{"compound": "orthorhombic iron disilicide", "space_group": "Cmce", "method": "r2SCAN", "electron density-of-states effective mass [m₀]": 8.9, "effective conduction band density of states (300 K) [cm⁻³]": 6.7e+20, "energy distance from the lowest conduction band to the next [eV]": 0.00, "mh [m₀]": 0.40, "density of states effective mass of holes [m₀]": 0.36, "hole effective density of states (Nv) at 300 K [cm⁻³]": 5.5e+18, "experimental value": "hole mass 0.9 m_e (multi-band fit to Udono's measured conductivity)"}